DFT results

crystal	space group	system	method	remark	result
Mn4Rb2O3F9	#146	-	r²SCAN+U	-	magnetic moment per atom 0.83 μ_B/atom
MgDy3C	#221	-	r²SCAN+rVV10	-	atomic volume 24.4 Å^3/atom
Pr2Mo2Si4C	Cmmm	-	PBE	-	bulk modulus K 135 GPa
Co2Br3Cl	P3m1	-	r²SCAN+rVV10	-	theoretical direct band gap 0.77 eV
RbSiF5	#46	-	PBE0	-	magnetic moment per atom 0.00 μ_B/atom
IrV2B6	#187	-	PBE	-	atomic volume 8.6 Å^3/atom
AlZnAu4Mn2	#123	-	PBE	-	largest atomic magnetic moment 3.85 Bohr magnetons; μ_0M_s 0.00 T; abs(P(EF)) 0.0 %; energy gain of the FM state over the most stable alternative spin configuration -4 meV per magnetic atom
Au2Ag3Rb2	#166	-	r2SCAN	-	theoretical band gap 0.00 eV
Fe2NaGe2	#139	-	PBE	-	magnetic moment per atom 0.64 μ_B/atom
V4NbO5	#12	-	r²SCAN+U	-	formation energy from the elements -1.96 eV atom⁻¹
Sr2Pt	Pnnm	-	PBE	-	formation energy from the elements -0.65 eV atom⁻¹
GdNaRb2Cl6	#87	-	r2SCAN	the magnetic order is undecided	largest atomic magnetic moment 6.94 Bohr magnetons; μ_0M_s 0.27 T; energy gain of the FM state over the most stable alternative spin configuration 0.0 meV per magnetic atom
Pa2GdSb3	#194	-	PBE	-	largest atomic magnetic moment 6.94 Bohr magnetons; μ_0M_s 0.32 T; abs(P(EF)) 56 %; energy gain of the FM state over the most stable alternative spin configuration 0.0 meV per magnetic atom
CoPrSi3	#107	-	PBE	-	formation energy from the elements -0.64 eV atom⁻¹
O3-NaTiO2	R-3m	double counting: following, kelvin: 600	PBEsol+DMFT at 600 K	-	DMFT magnetic-ion character of the band-edge states (lesser of the two edge values, 0 if there is no gap or a broad band defines it) 0.0 %
Ga2PbBr8	#12	-	rev-vdW-DF2	-	magnetic moment per atom 0.00 μ_B/atom
EuWON2	P4/mmm	-	r2SCAN	-	bulk modulus K 246 GPa
GaBa3S4Cl	#62	-	r²SCAN+rVV10	-	magnetic moment per atom 0.00 μ_B/atom
CdMn2SnS4	Cmmm	-	r2SCAN	-	density 4.85 g cm⁻³; energy relative to competing phases 155 meV per atom; cohesive energy Ec 3.56 eV atom⁻¹
IrO(OH)	Pmn21	-	r²SCAN+rVV10	-	magnetic moment per atom 0.00 μ_B/atom
WOI3	#136	-	r²SCAN+rVV10	-	formation energy from the elements -0.78 eV atom⁻¹
La4O4Se3	#38	-	a Pourbaix diagram (r²SCAN, with tabulated energies of ions and oxides)	-	maximum fraction of atoms other than O and H dissolved or released as gas at pH 7 between −0.7 and 0.7 V 100 %; Pilling–Bedworth ratio for the O-containing solids formed at the material's least stable point from −0.7 to 0.7 V at pH 7 0.0; largest thermodynamic driving force for aqueous decomposition at pH 7 over the −0.7 to 0.7 V potential window 0.53 eV atom⁻¹
MgCu3S4	#160	-	a learned potential, on a structure that the potential relaxed and DFT didn't	-	MLIP-relaxed volume (no DFT relaxation) 17.00 Å^3/atom; MLIP formation energy (MLIP-relaxed structure, no DFT relaxation) -0.546 eV atom⁻¹; ΔE_MLIP vs. competing phases (MLIP-relaxed, not DFT-relaxed) 79 meV per atom
ordered Ba0.5Sr0.5O	#166	-	HSEsol	-	atomic volume 18.1 Å^3/atom